Calculated properties

Formula & Symmetry & System & Theory & Remark & Result & observed \\
\hline
Ba₂CaCu₂Tl₂O₈ & I4/mmm, tetragonal & at 16 GPa & DFT-r2SCAN & - & length of lattice vector a 3.714 Å; cell parameter along the c axis 28.43 Å; theoretical density 8.289 g/cm^3; nearest-neighbor distance averaged over all atoms 2.063 Å; minimum first-shell coordination distance d_min of Ca 2.377 Å; maximum first-shell bond length around calcium 2.377 Å & Ba2CaCu2Tl2O8 (2212, I4/mmm) at ambient pressure: density = 7.46 g/cm³ (theoretical density of ideal crystal); Ba2CaCu2Tl2O8 (Tl-2212, I4/mmm) at ambient pressure: a = 3.855, c = 29.31 Å (polycrystal, powder X-ray diffraction) \\
Fe₆O & P3̄1m, trigonal & - & DFT-r2SCAN & - & E_f -0.2 eV/atom & - \\
ZrAlFe₂Ir₂Ga₂ & P4̄m2, tetragonal & - & DFT-r2SCAN & - & E_f -0.5 eV/atom & - \\
MnCoCdSi & P4mm, tetragonal & +2.4% biaxial strain in the (100) plane & DFT-PBEsol & - & calculated band-gap energy 0.0 eV & - \\
AuZn₅ & Cmmm, orthorhombic & - & OFR2 & - & average volume per atom 14 Å^3/atom & - \\
hexagonal close-packed Al & - & -0.8% uniaxial strain along [0001] & PET-OMat-S (machine-learned potential) & - & average volume per atom 16 Å^3/atom & unstrained Al (Fm-3m): volume = 16.60 Å³/atom (diffraction) \\
ZrSnPt₃Se₁₀ & P3m1, trigonal & - & MS-PBEl & doubtful: it includes the strain energy of another functional's geometry & E_f -0.5 eV/atom & - \\
Zr₃Pt₂NiSi₃ & Imm2, orthorhombic & on the lattice of Ti3Pt2NiSi3 & DFT-r2SCAN & - & calculated minimum vertical band gap 1.214 eV & - \\
AgCuAu3Sn3 & P3m1 & +3% biaxial strain in the (10-10) plane, other dimensions held & DFT-PBEsol & - & density of states within about 0.2 eV of the Fermi energy 0.389 states/eV per atom; mean in-plane stress σ∥ (positive = tensile) 5.241 GPa & - \\
Ce₂PdPt₅Al₄ & Cmmm, orthorhombic & - & DFT-r2SCAN & doubtful & density of states within about 0.4 eV of the Fermi energy 0.829 states/eV per atom & - \\
tetragonal LaVO₄ & - & +2% uniaxial strain along [100] & TPSS & - & electron band mass 1.26 m_0 & - \\
Ba2Sr2PbGeS8 & Pm & - & DFT-PBEsol & - & calculated band-gap energy 1.2 eV & - \\